First-principles data

Crystal  Space group  Case  observed  Method  Remark  Result
AlAg5  P4/mmm, #123  [100] axis strained uniaxially by -1.5%  -  DFT (r2SCAN)  -  c lattice constant 12.03 Å; crystallographic density Dx 9.310 g cm⁻³; nearest-neighbor distance averaged over all atoms 2.821 Å; d_min(Ag–first shell) 2.772 Å; distance from silver to the furthest atom in its first coordination sphere 2.934 Å; average strain perpendicular to the loading direction 0.526 %
MgLa2SnO6  R-3  -  MgLa2SnO6 (P21/c): highest zone-centre phonon 668.6 cm⁻¹ (powder, Raman)  PET-OMAD-S+D3(BJ) (machine-learned potential)  without LO-TO splitting  highest optical phonon frequency at Γ 653 cm^-1
Sn2Ag4S2Te3Se  P1, #1  -  -  DFT (r2SCAN)  -  crystallographic density Dx 5.651 g cm⁻³; nearest-neighbor distance averaged over all atoms 2.582 Å; a 7.050 Å; cell parameter along the b axis 7.509 Å; c lattice constant 7.591 Å; mean Se–neighbor distance (4 nearest neighbors) 2.643 Å
Sc2NO  R-3m, #166  -  -  MACE-MPA-0 (machine-learned potential)  -  Hill-averaged shear modulus GH 119.1 GPa; VRH Young's modulus 289.4 GPa; C11 333.4 GPa; C12 90.01 GPa; C13 92.92 GPa; C33 305.1 GPa
Al5PAs3Sb  Imm2, #44  -  -  optB86b-vdW  doubtful: it includes the strain energy of another functional's geometry  E_f -0.43 eV/atom
Pt2HfS6  R-3, #148  -  -  r2SCAN+D3(BJ)  -  softest optical mode frequency at q = 0 (negative if unstable) -37.91 cm^-1
chalcopyrite silver gallium ditelluride  -  (110) biaxial strain, ε = -3%  unstrained AgGaTe2 (I-42d): volume 29.51 Å³/atom (diffraction)  hybrid DFT (HSE06)  -  cell volume per atom 29.9 A^3/atom
GaAl2BN4  I-4  -  -  DFT (PBEsol)  -  compression modulus 231 GPa
ZnCd3Te4  P3m1, #156  -  -  DFT (r2SCAN)  -  crystallographic density Dx 5.644 g cm⁻³; nearest-neighbor distance averaged over all atoms 2.768 Å; a 4.545 Å; c lattice constant 15.01 Å; mean Te-site bond distance (CN = 4) 2.796 Å
RuTi2Zr2  R-3m, #166  -  -  DFT (r2SCAN)  -  E_f -0.35 eV/atom
Al3WTi2  R-3m, #166  -  -  SevenNet-l3i5 (machine-learned potential)  -  Hill-averaged shear modulus GH 57.19 GPa; VRH Young's modulus 145.5 GPa; C11 200.5 GPa; C12 93.02 GPa; C13 58.56 GPa; C33 153.0 GPa
MgAs2  I4_122, #98  -  -  mTASK  -  CBM effective mass 0.30 m_0